{"formula": "PbMo6O12", "sg": "R-3", "xc": "DFT (r2SCAN)", "E_f [eV/atom]": -1.8}
{"formula": "hexagonal Ta₇Cu₃O₁₉", "sg": "P6₃/m", "xc": "DFT (r2SCAN)", "E_f [eV/atom]": -2.7}
{"formula": "orthorhombic Fe₃MnCs₂As₄", "sg": "C222", "xc": "DFT (r2SCAN)", "remark": "the magnetic order is undecided", "magnetization M [μB/atom]": 0.1}
{"formula": "MgNi2Sb", "sg": "Fm-3m", "xc": "r²SCAN, at 300 K with vibrations", "phonon-corrected volume V at 300 K from the r2SCAN meta-GGA [A^3/atom]": 14.58, "measured": "volume = 13.84 Å³/atom (diffraction)"}
{"formula": "triclinic Zr₇MgO₁₅ (10-1) surface", "sg": "P-1", "xc": "DFT (r2SCAN)", "surface energy [J m-2]": 1.2}
{"formula": "alpha-quartz SiO2", "sg": "P3221", "xc": "DFT (r2SCAN)", "ω_max(Γ) without LO-TO splitting [cm⁻¹]": 1164, "fraction of the full-spectrum IR intensity in the strongest line between 770 and 1250 cm⁻¹ [%]": 47, "maximum IR mode intensity (770–1250 cm⁻¹) [km/mol per formula unit]": 1152, "total IR intensity per unit volume between 770 and 1250 cm⁻¹ [km/mol per Å³]": 51.05, "strongest IR peak position (770–1250 cm⁻¹) [cm⁻¹]": 1072, "measured": "highest zone-centre phonon = 1157 cm⁻¹ (1.5 K, infrared reflectivity fit)"}
{"formula": "K2PbUO6", "sg": "Fm-3m", "case": "(100) surface", "xc": "DFT (r2SCAN)", "remark": "may be polar", "surface energy [J m-2]": 1.0}
{"formula": "TlBa3In2O3", "sg": "Pmma", "xc": "DFT (r2SCAN)", "magnetization M [μB/atom]": 0.0}
{"formula": "cubic HgCu", "sg": "Pm-3m", "xc": "r²SCAN+rVV10", "ρ [g/cm³]": 13.85, "E_hull (compound itself excluded from the hull) [meV/atom]": 151, "energy of cohesion [eV/atom]": 2.29, "DOS(EF) [per eV per atom]": 0.24}
{"formula": "cubic MoHf", "sg": "Pm-3m", "xc": "DFT (r2SCAN)", "mean atomic volume [A^3/atom]": 18}
{"formula": "orthorhombic ZnMg₂F₆", "sg": "Pnnm", "case": "temperature: 300", "xc": "DFT (r2SCAN)", "maximum directional lattice thermal conductivity at 300 K from the Boltzmann transport equation with r2SCAN [W m-1 K-1]": 13.99, "mean κ_lat at 300 K with no phonon–isotope scattering (r2SCAN phonon BTE) [W m-1 K-1]": 9.68, "4-phonon to total scattering rate ratio for heat-carrying modes (phonon BTE, r2SCAN, 300 K) [%]": 8.0, "phonon mean-free-path at a normalised accumulated thermal conductivity of 0.5 at 300 K (Peierls–Boltzmann equation, r²SCAN) [nm]": 18.3, "r2SCAN phonon thermal conductivity in the a direction at 300 K from Boltzmann transport theory [W m-1 K-1]": 6.42, "BTE-calculated b-direction phonon thermal conductivity κph at 300 K in r2SCAN [W m-1 K-1]": 8.30}
{"formula": "zincblende aluminium arsenide", "xc": "r²SCAN+rVV10", "magnetization M [μB/atom]": 0.0}
{"formula": "cubic PaH", "sg": "Fm-3m", "xc": "r²SCAN, intrinsic part, bands filled at 300 K", "σSH (r2SCAN) [ħ/e S/cm]": 181, "r2SCAN spin Hall conductivity with spin polarization parallel to the spin current [ħ/e S/cm]": 0}
{"formula": "hexagonal La₅Ge₃N", "sg": "P6₃/mcm", "case": "temperature: 300, bands: hse06, doping: 20", "xc": "Boltzmann transport at a constant relaxation time (r²SCAN's bands fitted to HSE06's, with spin-orbit coupling)", "n-type Seebeck coefficient S (CRTA, n = 10²⁰ cm⁻³, T = 300 K) [μV/K]": -99, "electron m*_cond at n = 10²⁰ cm⁻³ and 300 K [mₑ]": 0.40, "complexity factor (n-type, 10²⁰ carriers/cm³, 300 K)": 5.9, "maximum n-type power factor at 300 K (τ = 10 fs) [μW/(cm K²)]": 11.6, "n-type PF_max (best axis, 300 K, τ = 10 fs) [μW/(cm K²)]": 14.4, "n-type power factor anisotropy at 300 K (best-axis peak over worst-axis value at the same doping)": 1.9}
{"formula": "NaHoS2", "sg": "R-3m", "case": "carriers: electrons", "xc": "a thermal average over PBEsol's bands (fitted to HSE06's)", "electron conductivity mass m*c from the HSE06 band structure [mₑ]": 0.516}
{"formula": "tetragonal KNa₄Ca₄As₄O₁₆F", "sg": "I-4", "xc": "DFT (r2SCAN)", "magnetization M [μB/atom]": 0.0}